DFT results

- Si2CGe (space group Pmn21), In substituting for Si (3-fold site), 25% In: RPBE (remark: doubtful) average DOS within approximately ±0.4 eV of the Fermi level 0.094 states/eV per atom
- spinel magnesium orthogermanate, neutral point defect V_{O}, 28 atoms per supercell, pure elements as reference: MS2 (remark: doubtful: it includes the strain energy of another functional's geometry) ΔEf 4.58 eV
- lanthanum niobium oxide La3NbO7 (space group Cmcm, orthorhombic): SevenNet-0+D3(BJ) (machine-learned potential) cell volume per atom 14.9 Å^3/atom [measured: volume 15.01 Å³/atom (diffraction)]
- NaAgSc2TeSe3 (space group Pmmm, orthorhombic): DFT (r2SCAN) mean nearest-neighbour (NN) distance of selenium for a coordination number of 6 2.833 Å
- V4GeS8 (space group I-4m2, tetragonal), neutral point defect Vac_{V}, 26-atom simulation cell: DFT-LDA average DOS within approximately ±0.4 eV of the Fermi level 0.438 states/eV per atom, spin polarisation near the Fermi level -16.71 %, net spin magnetisation per cell 6.735 Bohr magnetons, maximum local spin moment 1.240 Bohr magnetons
- rock salt barium monoxide (space group Fm-3m, cubic), (110) surface, d_slab = 11.9 Å: DFT (PBEsol) ionization potential 2.75 eV [measured: BaO (Fm-3m): ionisation energy 5 eV (photoemission threshold)]
- CaZnF4 (space group Cmmm), Al substituting for Ca, 1 in 4: DFT-LDA calculated maximum bandgap in the neighbourhood of the Fermi energy 4.559 eV, calculated E_LUMO − E_HOMO 0.000 eV
- rutile-type chromium dioxide: DFT (PBEsol) average DOS within approximately ±0.2 eV of the Fermi level 0.247 states/eV per atom, spin polarisation near the Fermi level 100 %, maximum local spin moment 1.718 Bohr magnetons
- strontium lead titanium oxide SrPbTi2O6 (space group Pmm2, orthorhombic), neutral point defect V_{O} (site 1 of 4), 30-atom simulation cell: DFT (PBE) (remark: doubtful) net spin magnetisation per cell 0.144 Bohr magnetons, maximum local spin moment 0.020 Bohr magnetons
- PdPtTe2 (space group P21/m): PET-OMat-S (machine-learned potential) enthalpy of formation -0.32 eV/atom
- MoSeTe (space group P2_1/m, monoclinic), freestanding sheet, 1 monolayer: PBE+D3(BJ) average DOS within approximately ±0.2 eV of the Fermi level 0.332 states/eV per atom
- YAl3O6 (space group R3), neutral Al vacancy (site 2 of 3), 40-atom cell: DFT (PBEsol) average outward displacement of the defect's nearest neighbors 0.214 Å, greatest distance moved by any host atom 0.326 Å